Calculated properties

crystal  symmetry  system  lab value  theory  remark  result
Cs2Pb2O3  No. 199  window: 120 400  -  r2SCAN  -  position of the strongest Raman peak between 120 and 400 cm⁻¹ 127 1/cm; dS/dΩ of the strongest Raman line within 120–400 cm⁻¹ 552.2 10⁻⁹ per cm and steradian; total Raman scattering efficiency in the 120–400 cm⁻¹ range (excluding LO modes) 1142.9 10⁻⁹ per cm and steradian; area of the dominant Raman band in the 120–400 cm⁻¹ window normalised to the whole-spectrum area 44 %; highest Γ-point phonon frequency without LO–TO splitting 588 1/cm
Ba2GeS3F2  No. 62  window: 120 400  -  r2SCAN  -  position of the strongest Raman peak between 120 and 400 cm⁻¹ 289 1/cm; dS/dΩ of the strongest Raman line within 120–400 cm⁻¹ 286.9 10⁻⁹ per cm and steradian; total Raman scattering efficiency in the 120–400 cm⁻¹ range (excluding LO modes) 764.3 10⁻⁹ per cm and steradian; area of the dominant Raman band in the 120–400 cm⁻¹ window normalised to the whole-spectrum area 26 %; highest Γ-point phonon frequency without LO–TO splitting 466 1/cm
beta-Li2TiO3  C2/c  -  -  r2SCAN  with a line 83% as strong at 307 cm⁻¹  position of the strongest Raman peak between 120 and 400 cm⁻¹ 352 1/cm
Sb3AsO6  P-1  window: 120 400  -  r2SCAN+rVV10  -  position of the strongest Raman peak between 120 and 400 cm⁻¹ 361 1/cm; dS/dΩ of the strongest Raman line within 120–400 cm⁻¹ 690.1 10⁻⁹ per cm and steradian; total Raman scattering efficiency in the 120–400 cm⁻¹ range (excluding LO modes) 1369.9 10⁻⁹ per cm and steradian; area of the dominant Raman band in the 120–400 cm⁻¹ window normalised to the whole-spectrum area 27 %; highest Γ-point phonon frequency without LO–TO splitting 807 1/cm
Hg4[B3O5(OH)]2·H2O  P1  window: 120 400  -  r2SCAN  -  position of the strongest Raman peak between 120 and 400 cm⁻¹ 132 1/cm; dS/dΩ of the strongest Raman line within 120–400 cm⁻¹ 78.8 10⁻⁹ per cm and steradian; total Raman scattering efficiency in the 120–400 cm⁻¹ range (excluding LO modes) 354.1 10⁻⁹ per cm and steradian; area of the dominant Raman band in the 120–400 cm⁻¹ window normalised to the whole-spectrum area 7 %; highest Γ-point phonon frequency without LO–TO splitting 3597 1/cm
HgInCl4  No. 2  window: 120 400  -  r2SCAN+rVV10  -  position of the strongest Raman peak between 120 and 400 cm⁻¹ 161 1/cm; dS/dΩ of the strongest Raman line within 120–400 cm⁻¹ 294.4 10⁻⁹ per cm and steradian; total Raman scattering efficiency in the 120–400 cm⁻¹ range (excluding LO modes) 1075.2 10⁻⁹ per cm and steradian; integrated intensity of the strongest Raman peak between 120 and 400 cm⁻¹ relative to the total above 50 cm⁻¹ (LO modes excluded) 21 %; highest Γ-point phonon frequency without LO–TO splitting 311 1/cm
Ba4MoO4(PO4)2  P-3m1  window: 120 400  -  r2SCAN  -  position of the strongest Raman peak between 120 and 400 cm⁻¹ 304 1/cm; dS/dΩ of the strongest Raman line within 120–400 cm⁻¹ 56.3 10⁻⁹ per cm and steradian; total Raman scattering efficiency in the 120–400 cm⁻¹ range (excluding LO modes) 125.6 10⁻⁹ per cm and steradian; area of the dominant Raman band in the 120–400 cm⁻¹ window normalised to the whole-spectrum area 16 %; highest Γ-point phonon frequency without LO–TO splitting 1113 1/cm
Li2TiTeO6  Pnn2  -  -  r2SCAN+rVV10  with a line 98% as strong at 298 cm⁻¹  position of the strongest Raman peak between 120 and 400 cm⁻¹ 253 1/cm
BaCa(CO3)2  R-3  window: 120 400  BaCa(CO3)2 (P21/m): highest zone-centre phonon = 1511 cm⁻¹ (295 K, Raman scattering)  PBEsol  -  position of the strongest Raman peak between 120 and 400 cm⁻¹ 251 1/cm; dS/dΩ of the strongest Raman line within 120–400 cm⁻¹ 62.2 10⁻⁹ per cm and steradian; total Raman scattering efficiency in the 120–400 cm⁻¹ range (excluding LO modes) 62.2 10⁻⁹ per cm and steradian; area of the dominant Raman band in the 120–400 cm⁻¹ window normalised to the whole-spectrum area 34 %; highest Γ-point phonon frequency without LO–TO splitting 1429 1/cm
ilmenite-type LiNbO3  R-3  window: 120 400  highest zone-centre phonon = 738 cm⁻¹ (powder, Raman scattering)  PBEsol  -  position of the strongest Raman peak between 120 and 400 cm⁻¹ 262 1/cm; dS/dΩ of the strongest Raman line within 120–400 cm⁻¹ 178.9 10⁻⁹ per cm and steradian; total Raman scattering efficiency in the 120–400 cm⁻¹ range (excluding LO modes) 529.5 10⁻⁹ per cm and steradian; area of the dominant Raman band in the 120–400 cm⁻¹ window normalised to the whole-spectrum area 11 %; highest Γ-point phonon frequency without LO–TO splitting 773 1/cm
CsIO3  R3m  -  -  r2SCAN+rVV10  with a line 85% as strong at 165 cm⁻¹  position of the strongest Raman peak between 120 and 400 cm⁻¹ 300 1/cm
LiLaTi2O6  R3  window: 120 400  -  PBEsol  -  position of the strongest Raman peak between 120 and 400 cm⁻¹ 274 1/cm; dS/dΩ of the strongest Raman line within 120–400 cm⁻¹ 1613.2 10⁻⁹ per cm and steradian; total Raman scattering efficiency in the 120–400 cm⁻¹ range (excluding LO modes) 6381.5 10⁻⁹ per cm and steradian; area of the dominant Raman band in the 120–400 cm⁻¹ window normalised to the whole-spectrum area 19 %; highest Γ-point phonon frequency without LO–TO splitting 814 1/cm
Tl2TiO3  No. 62  window: 120 400  -  r2SCAN  -  position of the strongest Raman peak between 120 and 400 cm⁻¹ 255 1/cm; dS/dΩ of the strongest Raman line within 120–400 cm⁻¹ 359.7 10⁻⁹ per cm and steradian; total Raman scattering efficiency in the 120–400 cm⁻¹ range (excluding LO modes) 1055.6 10⁻⁹ per cm and steradian; area of the dominant Raman band in the 120–400 cm⁻¹ window normalised to the whole-spectrum area 11 %; highest Γ-point phonon frequency without LO–TO splitting 851 1/cm
LaAl3Br12  No. 152  window: 120 400  -  r2SCAN+rVV10  -  position of the strongest Raman peak between 120 and 400 cm⁻¹ 215 1/cm; dS/dΩ of the strongest Raman line within 120–400 cm⁻¹ 94.1 10⁻⁹ per cm and steradian; total Raman scattering efficiency in the 120–400 cm⁻¹ range (excluding LO modes) 238.3 10⁻⁹ per cm and steradian; area of the dominant Raman band in the 120–400 cm⁻¹ window normalised to the whole-spectrum area 21 %; highest Γ-point phonon frequency without LO–TO splitting 474 1/cm
Cs2Rb2(N3)3Cl  No. 201  -  -  r2SCAN  with a line 84% as strong at 170 cm⁻¹  position of the strongest Raman peak between 120 and 400 cm⁻¹ 134 1/cm
Bi3SCl7  No. 156  -  -  r2SCAN+rVV10  with a line 81% as strong at 229 cm⁻¹  position of the strongest Raman peak between 120 and 400 cm⁻¹ 270 1/cm
SrGa2Br5Cl  No. 19  window: 120 400  -  r2SCAN+rVV10  -  position of the strongest Raman peak between 120 and 400 cm⁻¹ 180 1/cm; dS/dΩ of the strongest Raman line within 120–400 cm⁻¹ 433.6 10⁻⁹ per cm and steradian; total Raman scattering efficiency in the 120–400 cm⁻¹ range (excluding LO modes) 811.1 10⁻⁹ per cm and steradian; area of the dominant Raman band in the 120–400 cm⁻¹ window normalised to the whole-spectrum area 35 %; highest Γ-point phonon frequency without LO–TO splitting 343 1/cm
Ba2SiSe3F2  Pnma  window: 120 400  -  r2SCAN  -  position of the strongest Raman peak between 120 and 400 cm⁻¹ 212 1/cm; dS/dΩ of the strongest Raman line within 120–400 cm⁻¹ 313.1 10⁻⁹ per cm and steradian; total Raman scattering efficiency in the 120–400 cm⁻¹ range (excluding LO modes) 915.7 10⁻⁹ per cm and steradian; area of the dominant Raman band in the 120–400 cm⁻¹ window normalised to the whole-spectrum area 27 %; highest Γ-point phonon frequency without LO–TO splitting 495 1/cm
CsPO2S  No. 2  -  -  r2SCAN+rVV10  with a line 96% as strong at 260 cm⁻¹  position of the strongest Raman peak between 120 and 400 cm⁻¹ 188 1/cm
Li2Th(CN2)3  No. 151  window: 120 400  -  r2SCAN  with a line 95% as strong at 341 cm⁻¹  position of the strongest Raman peak between 120 and 400 cm⁻¹ 266 1/cm
Cs2NaInCl6  Fm-3m  -  -  r2SCAN+rVV10  with a line 91% as strong at 298 cm⁻¹  position of the strongest Raman peak between 120 and 400 cm⁻¹ 139 1/cm
LaTi2O5F  No. 1  window: 120 400  -  PBEsol  -  position of the strongest Raman peak between 120 and 400 cm⁻¹ 142 1/cm; dS/dΩ of the strongest Raman line within 120–400 cm⁻¹ 1068.1 10⁻⁹ per cm and steradian; total Raman scattering efficiency in the 120–400 cm⁻¹ range (excluding LO modes) 3123.5 10⁻⁹ per cm and steradian; area of the dominant Raman band in the 120–400 cm⁻¹ window normalised to the whole-spectrum area 25 %; highest Γ-point phonon frequency without LO–TO splitting 762 1/cm
Rb4(N3)3I  No. 139  -  -  r2SCAN+rVV10  with a line 81% as strong at 192 cm⁻¹  position of the strongest Raman peak between 120 and 400 cm⁻¹ 162 1/cm
KSn2Cl5  No. 140  -  -  r2SCAN+rVV10  with a line 90% as strong at 125 cm⁻¹  position of the strongest Raman peak between 120 and 400 cm⁻¹ 227 1/cm
Ga(NH2)I2  No. 19  window: 120 400  -  r2SCAN  -  position of the strongest Raman peak between 120 and 400 cm⁻¹ 221 1/cm; dS/dΩ of the strongest Raman line within 120–400 cm⁻¹ 170.4 10⁻⁹ per cm and steradian; total Raman scattering efficiency in the 120–400 cm⁻¹ range (excluding LO modes) 269.4 10⁻⁹ per cm and steradian; area of the dominant Raman band in the 120–400 cm⁻¹ window normalised to the whole-spectrum area 15 %; highest Γ-point phonon frequency without LO–TO splitting 3419 1/cm
KPb2Cl5  P21/c  window: 120 400  -  r2SCAN+rVV10  -  position of the strongest Raman peak between 120 and 400 cm⁻¹ 201 1/cm; dS/dΩ of the strongest Raman line within 120–400 cm⁻¹ 84.9 10⁻⁹ per cm and steradian; total Raman scattering efficiency in the 120–400 cm⁻¹ range (excluding LO modes) 482.8 10⁻⁹ per cm and steradian; area of the dominant Raman band in the 120–400 cm⁻¹ window normalised to the whole-spectrum area 11 %; highest Γ-point phonon frequency without LO–TO splitting 221 1/cm
Be2Br3F  No. 162  window: 120 400  -  PBEsol  -  position of the strongest Raman peak between 120 and 400 cm⁻¹ 134 1/cm; dS/dΩ of the strongest Raman line within 120–400 cm⁻¹ 102.2 10⁻⁹ per cm and steradian; total Raman scattering efficiency in the 120–400 cm⁻¹ range (excluding LO modes) 140.0 10⁻⁹ per cm and steradian; area of the dominant Raman band in the 120–400 cm⁻¹ window normalised to the whole-spectrum area 49 %; highest Γ-point phonon frequency without LO–TO splitting 856 1/cm
Pb3O2(SeO4)  P21/m  window: 120 400  -  r2SCAN+rVV10  -  position of the strongest Raman peak between 120 and 400 cm⁻¹ 149 1/cm; dS/dΩ of the strongest Raman line within 120–400 cm⁻¹ 400.8 10⁻⁹ per cm and steradian; total Raman scattering efficiency in the 120–400 cm⁻¹ range (excluding LO modes) 835.5 10⁻⁹ per cm and steradian; area of the dominant Raman band in the 120–400 cm⁻¹ window normalised to the whole-spectrum area 20 %; highest Γ-point phonon frequency without LO–TO splitting 877 1/cm
TeSeO4  No. 81  window: 120 400  -  r2SCAN  -  position of the strongest Raman peak between 120 and 400 cm⁻¹ 226 1/cm; dS/dΩ of the strongest Raman line within 120–400 cm⁻¹ 205.8 10⁻⁹ per cm and steradian; total Raman scattering efficiency in the 120–400 cm⁻¹ range (excluding LO modes) 974.2 10⁻⁹ per cm and steradian; area of the dominant Raman band in the 120–400 cm⁻¹ window normalised to the whole-spectrum area 7 %; highest Γ-point phonon frequency without LO–TO splitting 894 1/cm
RbTaCl6  No. 216  -  -  r2SCAN+rVV10  with a line 85% as strong at 382 cm⁻¹  position of the strongest Raman peak between 120 and 400 cm⁻¹ 190 1/cm